DFT results

monoclinic cobalt diarsenide | r2SCAN | κL along a at 300 K (BTE, r2SCAN): 26.98 W/(m K) | lattice thermal conductivity along the b axis at 300 K (BTE, r2SCAN): 31.00 W/(m K) | κL along c at 300 K (r2SCAN-BTE): 29.42 W/(m K) | Λ50 at 300 K (phonon BTE, r2SCAN): 67.0 nm | Tr(κL)/3 of the isotopically pure material at 300 K (BTE, r2SCAN functional): 27.84 W/(m K) | Γ_4ph/Γ_total of heat-carrying phonons at 300 K (r2SCAN, BTE): 5.0 %; vs observed: thermal conductivity 11.7 W/(m K) (polycrystal, 300 K, total thermal conductivity)
MgHgTe2 (space group R3m) | r2SCAN+rVV10 | κL along a at 300 K (BTE, r2SCAN): 1.77 W/(m K) | lattice thermal conductivity along the b axis at 300 K (BTE, r2SCAN): 1.77 W/(m K) | κL along c at 300 K (r2SCAN-BTE): 1.13 W/(m K) | Λ50 at 300 K (phonon BTE, r2SCAN): 16.8 nm | Tr(κL)/3 of the isotopically pure material at 300 K (BTE, r2SCAN functional): 1.57 W/(m K) | Γ_4ph/Γ_total of heat-carrying phonons at 300 K (r2SCAN, BTE): 34.0 %
Ba3AlP3 (space group Cmce) | r2SCAN+rVV10 | κL along a at 300 K (BTE, r2SCAN): 1.37 W/(m K) | lattice thermal conductivity along the b axis at 300 K (BTE, r2SCAN): 1.56 W/(m K) | κL along c at 300 K (r2SCAN-BTE): 1.65 W/(m K) | Λ50 at 300 K (phonon BTE, r2SCAN): 40.0 nm | Tr(κL)/3 of the isotopically pure material at 300 K (BTE, r2SCAN functional): 1.53 W/(m K) | Γ_4ph/Γ_total of heat-carrying phonons at 300 K (r2SCAN, BTE): 6.3 %
MgSb2O6 (space group P42/mnm) | r2SCAN | κL along a at 300 K (BTE, r2SCAN): 27.52 W/(m K) | lattice thermal conductivity along the b axis at 300 K (BTE, r2SCAN): 27.52 W/(m K) | κL along c at 300 K (r2SCAN-BTE): 32.93 W/(m K) | Λ50 at 300 K (phonon BTE, r2SCAN): 112.3 nm | Tr(κL)/3 of the isotopically pure material at 300 K (BTE, r2SCAN functional): 29.83 W/(m K) | Γ_4ph/Γ_total of heat-carrying phonons at 300 K (r2SCAN, BTE): 2.6 %
Mg6Ge2Si (space group No. 71) | r2SCAN | κL along a at 300 K (BTE, r2SCAN): 7.11 W/(m K) | lattice thermal conductivity along the b axis at 300 K (BTE, r2SCAN): 6.82 W/(m K) | κL along c at 300 K (r2SCAN-BTE): 6.04 W/(m K) | Λ50 at 300 K (phonon BTE, r2SCAN): 27.6 nm | Tr(κL)/3 of the isotopically pure material at 300 K (BTE, r2SCAN functional): 6.97 W/(m K) | Γ_4ph/Γ_total of heat-carrying phonons at 300 K (r2SCAN, BTE): 5.5 %
rock-salt MgS (space group Fm-3m) | r2SCAN | κL along a at 300 K (BTE, r2SCAN): 16.96 W/(m K) | lattice thermal conductivity along the b axis at 300 K (BTE, r2SCAN): 16.96 W/(m K) | κL along c at 300 K (r2SCAN-BTE): 16.96 W/(m K) | Λ50 at 300 K (phonon BTE, r2SCAN): 18.1 nm | Tr(κL)/3 of the isotopically pure material at 300 K (BTE, r2SCAN functional): 17.87 W/(m K) | r2SCAN four-phonon scattering fraction for heat-carrying modes at 300 K: 21.1 %
rubidium zinc tin telluride (Rb2ZnSnTe4) (space group No. 121) | r2SCAN+rVV10 | κL along a at 300 K (BTE, r2SCAN): 0.97 W/(m K) | lattice thermal conductivity along the b axis at 300 K (BTE, r2SCAN): 0.97 W/(m K) | κL along c at 300 K (r2SCAN-BTE): 2.02 W/(m K) | Λ50 at 300 K (phonon BTE, r2SCAN): 14.1 nm | Tr(κL)/3 of the isotopically pure material at 300 K (BTE, r2SCAN functional): 1.33 W/(m K) | Γ_4ph/Γ_total of heat-carrying phonons at 300 K (r2SCAN, BTE): 11.4 %
Ca2FeN2 (space group C2/m) | r2SCAN (remark: without scattering by spins) | κL along a at 300 K (BTE, r2SCAN): 9.70 W/(m K) | lattice thermal conductivity along the b axis at 300 K (BTE, r2SCAN): 10.04 W/(m K) | κL along c at 300 K (r2SCAN-BTE): 7.76 W/(m K) | Tr(κL)/3 of the isotopically pure material at 300 K (BTE, r2SCAN functional): 9.95 W/(m K) | LTC in the direction of easiest heat flow at 300 K from the phonon Boltzmann equation at the r2SCAN level: 12.01 W/(m K)
InSiTe3 (space group No. 162) | r2SCAN+rVV10 | κL along a at 300 K (BTE, r2SCAN): 2.48 W/(m K) | lattice thermal conductivity along the b axis at 300 K (BTE, r2SCAN): 2.48 W/(m K) | κL along c at 300 K (r2SCAN-BTE): 0.89 W/(m K) | Λ50 at 300 K (phonon BTE, r2SCAN): 44.7 nm | Tr(κL)/3 of the isotopically pure material at 300 K (BTE, r2SCAN functional): 1.97 W/(m K) | Γ_4ph/Γ_total of heat-carrying phonons at 300 K (r2SCAN, BTE): 6.3 %; vs observed: InSiTe3 (P-3): thermal conductivity 0.75 W/(m K) (polycrystal, 95% dense, 295 K, laser flash)
BaAl2Sb2O7 (space group R32) | r2SCAN | κL along a at 300 K (BTE, r2SCAN): 3.18 W/(m K) | lattice thermal conductivity along the b axis at 300 K (BTE, r2SCAN): 3.18 W/(m K) | κL along c at 300 K (r2SCAN-BTE): 2.09 W/(m K) | Λ50 at 300 K (phonon BTE, r2SCAN): 16.0 nm | Tr(κL)/3 of the isotopically pure material at 300 K (BTE, r2SCAN functional): 2.82 W/(m K) | Γ_4ph/Γ_total of heat-carrying phonons at 300 K (r2SCAN, BTE): 14.9 %
BaGa2B2O7 (space group No. 63) | r2SCAN | κL along a at 300 K (BTE, r2SCAN): 3.50 W/(m K) | lattice thermal conductivity along the b axis at 300 K (BTE, r2SCAN): 4.17 W/(m K) | κL along c at 300 K (r2SCAN-BTE): 4.64 W/(m K) | Λ50 at 300 K (phonon BTE, r2SCAN): 36.1 nm | Tr(κL)/3 of the isotopically pure material at 300 K (BTE, r2SCAN functional): 4.14 W/(m K) | Γ_4ph/Γ_total of heat-carrying phonons at 300 K (r2SCAN, BTE): 15.0 %
orthorhombic bismuth metasilicate (space group No. 36) | r2SCAN | κL along a at 300 K (BTE, r2SCAN): 1.07 W/(m K) | lattice thermal conductivity along the b axis at 300 K (BTE, r2SCAN): 1.73 W/(m K) | κL along c at 300 K (r2SCAN-BTE): 3.22 W/(m K) | Λ50 at 300 K (phonon BTE, r2SCAN): 4.3 nm | Tr(κL)/3 of the isotopically pure material at 300 K (BTE, r2SCAN functional): 2.01 W/(m K) | Γ_4ph/Γ_total of heat-carrying phonons at 300 K (r2SCAN, BTE): 18.9 %
potassium praseodymium telluride (KPrTe4) (space group No. 125) | r2SCAN | κL along a at 300 K (BTE, r2SCAN): 1.51 W/(m K) | lattice thermal conductivity along the b axis at 300 K (BTE, r2SCAN): 1.51 W/(m K) | κL along c at 300 K (r2SCAN-BTE): 0.45 W/(m K) | Λ50 at 300 K (phonon BTE, r2SCAN): 17.9 nm | Tr(κL)/3 of the isotopically pure material at 300 K (BTE, r2SCAN functional): 1.17 W/(m K) | Γ_4ph/Γ_total of heat-carrying phonons at 300 K (r2SCAN, BTE): 7.5 %
bismuth indate (space group No. 33) | r2SCAN | κL along a at 300 K (BTE, r2SCAN): 3.36 W/(m K) | lattice thermal conductivity along the b axis at 300 K (BTE, r2SCAN): 2.97 W/(m K) | κL along c at 300 K (r2SCAN-BTE): 2.85 W/(m K) | Λ50 at 300 K (phonon BTE, r2SCAN): 46.6 nm | Tr(κL)/3 of the isotopically pure material at 300 K (BTE, r2SCAN functional): 3.06 W/(m K) | Γ_4ph/Γ_total of heat-carrying phonons at 300 K (r2SCAN, BTE): 12.3 %
ordered W0.875Mo0.125Se2 (space group No. 187) | r2SCAN+D4 | κL along a at 300 K (BTE, r2SCAN): 47.90 W/(m K) | lattice thermal conductivity along the b axis at 300 K (BTE, r2SCAN): 47.90 W/(m K) | κL along c at 300 K (r2SCAN-BTE): 2.00 W/(m K) | Γ_4ph/Γ_total of heat-carrying phonons at 300 K (r2SCAN, BTE): 2.0 % | Λ50 at 300 K (phonon BTE, r2SCAN): 186.5 nm | Tr(κL)/3 of the isotopically pure material at 300 K (BTE, r2SCAN functional): 34.27 W/(m K)
ZnAlAsS (space group No. 160) | r2SCAN+rVV10 | κL along a at 300 K (BTE, r2SCAN): 19.82 W/(m K) | lattice thermal conductivity along the b axis at 300 K (BTE, r2SCAN): 19.82 W/(m K) | κL along c at 300 K (r2SCAN-BTE): 18.87 W/(m K) | Λ50 at 300 K (phonon BTE, r2SCAN): 196.7 nm | Tr(κL)/3 of the isotopically pure material at 300 K (BTE, r2SCAN functional): 20.14 W/(m K) | Γ_4ph/Γ_total of heat-carrying phonons at 300 K (r2SCAN, BTE): 13.0 %